{"formula": "BaAg2", "sg": "P6/mmm", "case": "(11-20) surface, 12.0 Å film", "xc": "optB88-vdW", "density of states N(E) averaged over approximately E_F ± 0.2 eV [states/eV per atom]": 0.379}
{"formula": "Sc4CP2", "sg": "Pbam", "case": "(010) surface, 5.2 Å film", "xc": "PBEsol", "density of states N(E) averaged over approximately E_F ± 0.2 eV [states/eV per atom]": 1.096}
{"formula": "cubic Sc2CoGa(110) surface", "sg": "Fm-3m", "case": "film thickness 9.0 Å", "xc": "LDA", "remark": "not the ground state", "work function [eV]": 3.73}
{"formula": "tetragonal Ta2Ru3Al", "sg": "P4/mmm", "xc": "r2SCAN+rVV10", "heat of formation [eV per atom]": -0.60}
{"formula": "orthorhombic YSc2Hf3Ir6", "sg": "Immm", "xc": "r2SCAN", "mass per unit volume [g/cc]": 14.78, "mean nearest-neighbor separation [Å]": 2.786, "lattice constant a [Å]": 4.468, "unit cell dimension b [Å]": 7.015, "lattice constant c [Å]": 13.39, "average distance from Sc to its 14 nearest neighbors [Å]": 3.007}
{"formula": "CdSn4Te5", "sg": "I4/mmm", "case": "(100) surface, 8.8 Å film", "xc": "BEEF-vdW", "remark": "doubtful: it includes the strain energy of another functional's geometry", "surface formation energy [J m-2]": 0.20}
{"formula": "tetragonal CaGa2Al2", "sg": "P4/nmm", "xc": "PBEsol", "density of states N(E) averaged over approximately E_F ± 0.2 eV [states/eV per atom]": 0.227}
{"formula": "triclinic ordered In0.5Al1.5BAs3", "sg": "P1", "case": "substitutional gallium impurity at the aluminum site (site 2 of 3), 1/6 substitution", "xc": "PBEsol", "calculated energy of the lowest unoccupied state relative to the highest occupied state [eV]": 0.000}
{"formula": "tetragonal BaGaAlS4", "sg": "P4/nbm", "case": "neutral gallium self-interstitial, vs. pure elements, 28 atoms/cell", "xc": "HSE06", "remark": "doubtful: it includes the strain energy of another functional's geometry", "defect formation enthalpy ΔH_f [eV]": 2.12}
{"formula": "rock-salt RaO(110) surface", "case": "film thickness 16.0 Å", "xc": "SCAN+rVV10", "ionization energy [eV]": 2.65}
{"formula": "BaAl2Te4", "sg": "P4/nbm", "case": "(101) surface, 7.8 Å film", "xc": "HISS", "remark": "doubtful: it includes the strain energy of another functional's geometry", "surface formation energy [J m-2]": 0.48}
{"formula": "tetragonal YFeGe", "sg": "I4/mmm", "xc": "PBEsol", "C13 [GPa]": 64.68, "C33 [GPa]": 139.8, "C44 [GPa]": 44.12, "maximum local spin moment [μ_B]": 0.343, "Voigt-Reuss-Hill Poisson ratio ν_VRH": 0.246, "longitudinal wave speed c_L in a polycrystal [km/s]": 5.123}
{"formula": "orthorhombic VCu3O6(100) surface", "sg": "Cmc2_1", "case": "film thickness 7.9 Å", "xc": "LDA", "net spin moment [Bohr magnetons per atom]": 0.09}
{"formula": "trigonal Mg3Cd2ZnS6", "sg": "P3m1", "xc": "DD-RSH-CAM", "calculated largest E_g near the Fermi energy [eV]": 3.591, "calculated energy of the lowest unoccupied state relative to the highest occupied state [eV]": 3.591}
{"formula": "Hf4TiS10", "sg": "P-3m1", "xc": "PBEsol+DMFT", "largest long-lived d-shell local moment in the paramagnetic state [μ_B]": 0.000, "max. d-shell μ_inst [μ_B]": 1.381}
{"formula": "trigonal Ir3Si2", "sg": "P-3m1", "xc": "LDA", "density of states N(E) averaged over approximately E_F ± 0.2 eV [states/eV per atom]": 0.206}
{"formula": "monoclinic Mg3In2SnO8", "sg": "Cm", "case": "neutral magnesium on the indium site (site 1 of 2), 28-atom supercell", "xc": "r2SCAN", "mean radial displacement of the defect's first coordination shell (positive outward) [Å]": -0.008, "maximum change in position of a host atom [Å]": 0.076}
{"formula": "tetragonal V8Ir(100) surface", "sg": "I4/mmm", "case": "film thickness 13.3 Å", "xc": "PBEsol", "work function [eV]": 4.05}
{"formula": "monoclinic Ca4PdIn(110) surface", "sg": "C2/c", "case": "film thickness 14.5 Å", "xc": "vdW-DF2", "work function [eV]": 2.58}
{"formula": "CrB4", "sg": "Pnnm", "case": "(001) surface, 4.2 Å film", "xc": "r2SCAN", "mean nearest-neighbor separation [Å]": 1.741, "vertical distance between the film's topmost and bottommost nuclei [Å]": 2.669, "minimum interatomic distance [Å]": 1.647}
{"formula": "rhombohedral Sb2S2Te", "sg": "R3m", "case": "2D sheet, 1-layer slab", "xc": "HISS", "remark": "doubtful", "electron affinity χ [eV]": 3.93}
{"formula": "MgZnO2", "sg": "Pmc21", "case": "neutral Mg vacancy, 32-atom cell, from the pure elements", "xc": "LDA", "remark": "doubtful: it includes the strain energy of another functional's geometry", "defect formation enthalpy ΔH_f [eV]": 9.05}
{"formula": "hexagonal TaVB4(11-20) surface", "sg": "P6/mmm", "case": "film thickness 7.6 Å", "xc": "r2SCAN", "density of states N(E) averaged over approximately E_F ± 0.2 eV [states/eV per atom]": 0.280}
{"formula": "Nb12Al5SiC6", "sg": "P-62m", "xc": "r2SCAN", "atomic volume [Å³/atom]": 14.4}
{"formula": "Cr2Pd6Ni", "sg": "Fmmm", "xc": "HSE06", "remark": "not the ground state", "net spin moment [Bohr magnetons per atom]": 0.89}
{"formula": "monoclinic Ni3Si4(010) surface", "sg": "C2/m", "case": "film thickness 3.6 Å", "xc": "HSE06", "calculated bandgap [eV]": 0.00}
{"formula": "monoclinic HfTaNb2S8", "sg": "C2/m", "xc": "rVV10", "atomic volume [Å³/atom]": 20.5}
{"formula": "orthorhombic Cu6BiSbTe8", "sg": "Amm2", "xc": "AM05", "remark": "doubtful: it includes the strain energy of another functional's geometry", "heat of formation [eV per atom]": -0.03}
{"formula": "tetragonal La2NTe(100) surface", "sg": "P4/nmm", "case": "film thickness 9.4 Å", "xc": "PBEsol", "density of states N(E) averaged over approximately E_F ± 0.2 eV [states/eV per atom]": 0.626}
{"formula": "trigonal CsNO2", "sg": "P3_121", "xc": "r2SCAN", "lattice constant a [Å]": 5.930, "lattice constant c [Å]": 7.909, "experiment": "a = 5.867, c = 7.83 Å (neutron powder diffraction)"}
{"formula": "rhombohedral In2S", "sg": "R-3m", "case": "neutral indium monovacancy (3-fold site), 24-atom supercell", "xc": "vdW-DF3-opt1", "density of states N(E) averaged over approximately E_F ± 0.4 eV [states/eV per atom]": 0.322}
{"formula": "tetragonal RbSrCl3", "sg": "P4/mbm", "xc": "mBEEF", "heat of formation [eV per atom]": -2.61}